First-principles data

LiZr$_3$C$_2$ [P6$_3$/mmc], on the lattice of MgZr3C2 / SOGGA / density of states within about 0.4 eV of the Fermi level 0.576 states/eV per atom
TaTi3V6W2 [R-3m], R-3m order with 50% unlike pairs / r²SCAN / density of states within about 0.4 eV of the Fermi level 1.520 states/eV per atom / energy relative to the R3m order 0.209 meV/atom
Fe$_3$CoNi$_8$ [Cmmm], +0.5% biaxial strain in the (001) plane / GGA-PBEsol / density of states within about 0.4 eV of the Fermi level 0.840 states/eV per atom / spin polarisation near the Fermi level -58.17 % / largest spin moment on one atom 2.801 μB / energy relative to the unstrained cell 0.412 meV/atom / mean in-plane stress, positive in tension 1.446 GPa
Si$_5$S$_6$ [C2/m], +1.6% uniaxial strain along [100], other dimensions held / r²SCAN / density of states within about 0.4 eV of the Fermi level 0.283 states/eV per atom / energy relative to the unstrained cell 0.880 meV/atom / uniaxial stress, positive in tension 1.014 GPa
La2NiO4 [Cmce] / DFT-LDA / density of states within about 0.4 eV of the Fermi level 0.285 states/eV per atom / spin polarisation near the Fermi level -42.64 % / largest spin moment on one atom 0.429 μB; vs experiment: ordered moment 1.7 μB (for Ni, roughly, by neutron diffraction)
TiPtGe [P4/nmm] / r²SCAN / density of states within about 0.4 eV of the Fermi level 0.320 states/eV per atom / energy relative to the F-43m order 366.4 meV/atom
ZrNiGe [Pnma], +3% uniaxial strain along [100] / mBEEF / density of states within about 0.4 eV of the Fermi level 0.426 states/eV per atom
UIrSi [Pnma] / GGA-PBEsol / density of states within about 0.4 eV of the Fermi level 1.712 states/eV per atom / spin polarisation near the Fermi level 41.94 % / largest spin moment on one atom 0.962 μB
WTiO$_4$ [I4$_1$md], +2.4% biaxial strain in the (001) plane, other dimensions held / r²SCAN (remark: doubtful: the average over energy may be far from the value at the Fermi level itself, and can even change the other way) / density of states within about 0.4 eV of the Fermi level 0.516 states/eV per atom
BaCa$_2$Ag$_3$O$_6$ [C2/m] / rSCAN / density of states within about 0.4 eV of the Fermi level 0.155 states/eV per atom
Ti$_4$CdAu [Pmmn] / HSE (remark: doubtful: it relaxed to a cell whose proportions differ from the given one's by over 8%) / density of states within about 0.4 eV of the Fermi level 0.579 states/eV per atom
Bi$_2$SbTe$_4$ [Imma] / GGA-PBEsol / density of states within about 0.4 eV of the Fermi level 0.371 states/eV per atom
Nb$_5$Si$_3$ [I4/mcm], +3% uniaxial strain along [100] / HISS / density of states within about 0.4 eV of the Fermi level 0.318 states/eV per atom
TaPt$_4$S$_7$Se$_3$ [P3m1], +2.25% shear strain between [1-100] and [0001] / rev-vdW-DF2 / density of states within about 0.4 eV of the Fermi level 0.249 states/eV per atom / energy relative to the unstrained cell 0.719 meV/atom / shear stress 0.521 GPa
CrAs2 [Pnnm], spins up-down-up-down / r²SCAN / density of states within about 0.4 eV of the Fermi level 0.351 states/eV per atom / largest spin moment on one atom 1.901 μB / energy relative to the parallel start 91.27 meV per Cr atom
V$_2$Pt$_2$Se$_5$Te$_3$ [P3m1] / r²SCAN+D3(BJ) / density of states within about 0.4 eV of the Fermi level 0.531 states/eV per atom / spin polarisation near the Fermi level 66.58 % / largest spin moment on one atom 1.734 μB
NpSn$_3$ [P4/mmm], +1% biaxial strain in the (100) plane / HSE / density of states within about 0.4 eV of the Fermi level 0.430 states/eV per atom / largest spin moment on one atom 3.828 μB; vs experiment: unstrained NpSn3 (AuCu3 type, Pm-3m): ordered moment 0.3 μB (for Np, Mössbauer resonance)
PbSi$_5$CGe$_5$ [P3m1] / HSE / density of states within about 0.4 eV of the Fermi level 0.108 states/eV per atom
Ti2VSnSe8 [P3m1] / rev-vdW-DF2 / density of states within about 0.4 eV of the Fermi level 0.470 states/eV per atom / spin polarisation near the Fermi level 32.80 % / largest spin moment on one atom 1.229 μB
Au$_6$In$_5$ [C2/m] / BLYP / density of states within about 0.4 eV of the Fermi level 0.338 states/eV per atom
SnW2S8 [P-3m1] / MS1 / density of states within about 0.4 eV of the Fermi level 0.479 states/eV per atom
Hf$_3$ZrSe$_3$Te$_5$ [P3m1], at 2 GPa / rev-vdW-DF2 / density of states within about 0.4 eV of the Fermi level 0.287 states/eV per atom
MgY$_2$Zn$_2$Cd$_2$ [P$\bar{1}$] / GGA-PBEsol / density of states within about 0.4 eV of the Fermi level 0.590 states/eV per atom
Mo$_3$VS$_8$ [P$\bar{6}$m2], -0.75% biaxial strain in the (0001) plane / GGA-PBEsol / density of states within about 0.4 eV of the Fermi level 0.191 states/eV per atom / spin polarisation near the Fermi level -8.72 % / largest spin moment on one atom 0.510 μB